DFT results

compound  symmetry  system  lab value  functional  remark  result
Hf₂S₃Se  Pm, no. 6  two-dimensional crystal, thickness of 3 layers  -  DFT-LDA  -  EA 5.44 eV
PtSrPoO₆  P312, no. 149  -  -  PET-MAD-S 1.6 (machine-learned potential)  -  elastic stiffness c44 40.25 GPa; Voigt-Reuss-Hill Poisson ratio ν_VRH 0.309; longitudinal sound speed in the polycrystalline material 4.617 km/s; aggregate shear-wave velocity V_S 2.425 km/s; Debye temperature from elastic constants 327.5 K
B2 AlRu  Pm3̄m, no. 221  Pt atom occupying an Al lattice site (Pt_Al), 1/16 substitution  -  HSE06 hybrid DFT  -  DOS within ~0.4 eV of E_F 0.554 states/eV per atom
Sr2Cu2Zn  Immm  (100) surface, 4.2 Å film  -  r2SCAN+SOC  doubtful  DOS within ~0.2 eV of E_F 0.489 states/eV per atom
(010)-oriented SnAg₂Se₂Te surface  Cmc2₁, no. 36  thickness t = 3.8 Å  -  DFT-LDA  doubtful: it includes the strain energy of another functional's geometry  E_surf 0.35 J/m^2
CuAuO2  P63/mmc  (10-10) surface, 12.9 Å film  -  r2SCAN+D4  -  DOS within ~0.2 eV of E_F 0.383 states/eV per atom; spin polarization near the Fermi level -0.29 %; maximum spin magnetic moment on a single atom 0.906 Bohr magnetons
Ti₂SiAsTe₂  -  neutral Si vacancy (V_Si) in a sheet, 24-atom supercell, referenced to the pure elements  -  DFT-LDA  doubtful: it includes the strain energy of another functional's geometry  formation enthalpy 0.88 eV
Fe₅Ge₃  P6₃/mcm, no. 193  In atom occupying a Ge lattice site (In_Ge), 1/12 substitution  -  HSE06 hybrid DFT  -  DOS within ~0.4 eV of E_F 0.267 states/eV per atom; spin polarization near the Fermi level -7.07 %; maximum spin magnetic moment on a single atom 3.268 Bohr magnetons
ZnO  Pnma, no. 62  -  ZnO (P63mc): volume 11.90 Å³/atom (293 K, diffraction)  r2SCAN+D3(BJ)-ATM  -  mean atomic volume 11.9 Å3/atom
Co₅Rh₄  I4/mmm, no. 139  Fe atom occupying a Co lattice site (Fe_Co) (next to 8 Co and 4 Rh), 1/15 substitution  -  r2SCAN+rVV10  -  substitution energy E_sub -0.13 eV
Tl₃AgNa₂S₆  C2/m, no. 12  -  -  r2SCAN meta-GGA  -  enthalpy of formation -0.53 eV atom⁻¹
Al₂CuNi  Fm3̄m, no. 225  Zn atom occupying a Cu lattice site (Zn_Cu), 1/8 substitution  -  SG4  -  substitution energy E_sub 0.87 eV
AlBrI2  Cm  neutral I vacancy (2-fold site), 36-atom cell  -  DD-r2SCANH  -  calculated largest spacing between adjacent energy levels near the Fermi level 2.126 eV; calculated E_LUMO − E_HOMO 0.663 eV; total spin magnetic moment of the cell 1 Bohr magnetons; maximum spin magnetic moment on a single atom 0.125 Bohr magnetons
Rh3Mg2In  P4/mmm  -  -  HSE06 hybrid DFT  -  mean atomic volume 15.2 Å3/atom
Li7VN4  P42/nmc  neutral V-on-Li antisite (next to 4 Li, 4 N and 2 V), 48-atom cell  -  HSE06 hybrid DFT  -  calculated E_LUMO − E_HOMO 2.031 eV
Ca₂N  R3̄m, no. 166  O atom occupying a N lattice site (O_N), 1/16 substitution  -  DFT (PBEsol)  -  substitution energy E_sub -3.55 eV
PdCs₂S₂  Immm, no. 71  -  -  DFT (PBEsol)  doubtful  electron effective mass m* 1.11 m0
(100)-oriented BiBa₄I₅ surface  Immm, no. 71  thickness t = 5.2 Å  -  r2SCAN meta-GGA  -  average nearest-neighbor distance ⟨d_NN⟩ 3.366 Å; slab thickness d between the centres of the outermost atoms 3.139 Å; smallest interatomic separation 3.250 Å
InCrS3  Cmc21  sheet, 1 layer  -  rVV10  -  enthalpy of formation -0.62 eV atom⁻¹
MgFe6P4  P-6m2  -  -  HSE06 hybrid DFT  -  enthalpy of formation 0.08 eV atom⁻¹
GaAl3As3Sb  Amm2  -  -  DFT (PBEsol)  -  G_H 36.33 GPa; Hill Young's modulus E_H 91.80 GPa; Voigt-Reuss-Hill Poisson ratio ν_VRH 0.264; empirical-model Hv 5.485 GPa
(010)-oriented Zn₃SeTe₂ surface  Cc, no. 9  thickness t = 18.8 Å  -  HISS+SOC  -  calculated band-gap energy 2.48 eV
H3CdSI3  P1  sheet, 4 layers  -  HISS  -  electron effective mass m* 0.40 m0
V₂Nb₄C₃  -  thin film exposing the (101̄0) face, ~9 Å thick ({11-20} of the parent hexagonal lattice), outermost Nb replaced by Hf  -  HISS  -  work function φ 2.96 eV
(001)-oriented TaSr₂N₃ surface  C2/c, no. 15  thickness t = 18.7 Å  -  r2SCAN+SOC  -  ionization potential (IP) 4.09 eV
Li5CuO4  C2/m  neutral Li-on-Cu antisite, 40-atom cell  -  PBEsol+SOC  -  total spin magnetic moment of the cell 2 Bohr magnetons; maximum spin magnetic moment on a single atom 0.357 Bohr magnetons; largest absolute orbital contribution to an atom's magnetic moment 0.001 Bohr magnetons
InCu₆O₈  Fm3̄m, no. 225  C atom occupying an O lattice site (C_O), 12.5% C-doped  -  r2SCAN meta-GGA  -  lattice parameter a 9.161 Å; avg. dopant–NN distance (3 neighbors) 1.870 Å; relative variation of the volume per atom 1.025 %
Pt₃Ti₂Hf₃  P6₃/mcm, no. 193  -  -  SCAN  -  DOS within ~0.4 eV of E_F 0.793 states/eV per atom
Ta2NbCN2  P3m1  (11-20) surface, 4.4 Å film  -  PET-OMat-S (machine-learned potential)  -  E_surf 2.69 J/m^2
BaMg2Bi2  I4/mmm  (101) surface, 17.6 Å film  -  r2SCAN meta-GGA  -  calculated direct band gap 1.011 eV
cation-ordered rock-salt NbLi₃O₄  -  Fe atom occupying a Nb lattice site (Fe_Nb), 1/4 substitution  -  HSE12  -  calculated largest spacing between adjacent energy levels near the Fermi level 3.520 eV; calculated E_LUMO − E_HOMO 3.520 eV; total spin magnetic moment of the cell 3 Bohr magnetons; maximum spin magnetic moment on a single atom 2.775 Bohr magnetons
B4 MgSe  -  -  MgSe (zinc blende, F-43m): band gap 4.05 eV (300 K)  vdW-DF3-opt1  -  calculated largest spacing between adjacent energy levels near the Fermi level 2.572 eV; calculated E_LUMO − E_HOMO 2.572 eV